Computed values

Calculations on MgCdV2O7 (C2) with PBEsol yield a volume of 13.0 Å³ per atom.
Calculations on InBNP (R3m) (at 10 GPa) with r²SCAN yield a volume of 13.1 Å³ per atom.
With HISS, we obtain for TaPd (P4/nmm) (+1.5% (001) biaxial strain) a volume of 16.5 Å³ per atom.
With r2SCAN+SOC, we obtain for Mo3Au2 (I4/mmm) a volume of 16.3 Å³ per atom.
With PBEsol, we obtain for MgZnO2 (P-6m2) a volume of 11.2 Å³ per atom.
Calculations on wurtzite GaP (P63mc) (at 1.5 GPa) with PBEsol+D4 yield a volume of 19.4 Å³ per atom. As measured, GaP (F-43m) at ambient pressure has a volume of 20.24 Å³/atom (diffraction).
With PET-OMat-S+D3(BJ) (machine-learned potential), we obtain for KLiRbIrH6 (F-43m) a volume of 13.8 Å³ per atom.
Calculations on Rb2AuCuSe2 (C2/m) (uniaxial strain ∥ [001]: +1%) with PBEsol yield a volume of 33.7 Å³ per atom.
With r²SCAN, we obtain for La7In (Fm-3m) (uniaxial strain ∥ [110]: +3%) a volume of 34.5 Å³ per atom.
With HSE06, we obtain for Ir2CuZn3 (Cmmm) a volume of 13.4 Å³ per atom.
With PBEsol+D3(BJ), we obtain for Ag2HgSnS4 (I-42m) a volume of 23.3 Å³ per atom.
With LDA, we obtain for L12 TiIr3 a volume of 13.9 Å³ per atom. In experiments on it, the volume is 14.21 Å³/atom (diffraction).
Calculations on CuGaSeS (Cc) with HSE06 yield a volume of 20.5 Å³ per atom.
With rVV10, we obtain for Sc2GeO4 (R-3m) a volume of 14.7 Å³ per atom.
With r²SCAN, we obtain for TlLiMg3O4 (Cm) a volume of 12.6 Å³ per atom.
Calculations on SrPt3Si2 (P6/mmm) with vdW-DF2 yield a volume of 19.8 Å³ per atom.
With rVV10, we obtain for Hf3STe5 (P3m1) a volume of 29.9 Å³ per atom.
With AM05, we obtain for hexagonal-diamond Ge a volume of 23.2 Å³ per atom. In experiments on Ge (Fd-3m), the volume is 22.64 Å³/atom (298 K, diffraction).
Calculations on CdZn3Se4 (P-4m2) with PBEsol yield a volume of 23.7 Å³ per atom.
Calculations on Pb4SSe2Te (Cmmm) with HISS yield a volume of 29.6 Å³ per atom.
With vdW-DF3-opt2, we obtain for CaInGeH (P3m1) a volume of 19.9 Å³ per atom.
Calculations on HfGaAl (Pmma) with PBEsol yield a volume of 17.0 Å³ per atom.
Calculations on Ta2AgPt5 (P4/mmm) with BEEF-vdW yield a volume of 16.2 Å³ per atom.
With HSE06, we obtain for Au2Ga2SeS3 (Cm) a volume of 25.1 Å³ per atom.
With optB88-vdW, we obtain for IrRhZnAl (F-43m) (-1.6% (110) biaxial strain) a volume of 13.5 Å³ per atom.
Calculations on Hg2MgSeTe2 (Imm2) (at 3 gigapascals) with HSE06 yield a volume of 30.5 Å³ per atom.
With PET-MAD-S 1.6+D3(BJ) (machine-learned potential), we obtain for BSe (R-3m) a volume of 15.6 Å³ per atom.
Calculations on BaMgAsBr (P4/nmm) (+2% (110) biaxial strain) with LDA yield a volume of 28.1 Å³ per atom.
Calculations on FeGa (Cmcm) with r²SCAN (remark: not the ground state) yield a volume of 13.2 Å³ per atom. As measured, FeGa (R-3m) has a volume of 13.33 Å³/atom (diffraction).
Calculations on Mg3CdTe4 (P-4m2) with SG4 yield a volume of 33.5 Å³ per atom.
With PBEsol, we obtain for Ta2NbMoC3 (R3m) a volume of 11.9 Å³ per atom.
Calculations on Pb3Sn3S4Se2 (P3m1) (uniaxial strain ∥ [0001]: +1%) with PBEsol yield a volume of 25.6 Å³ per atom.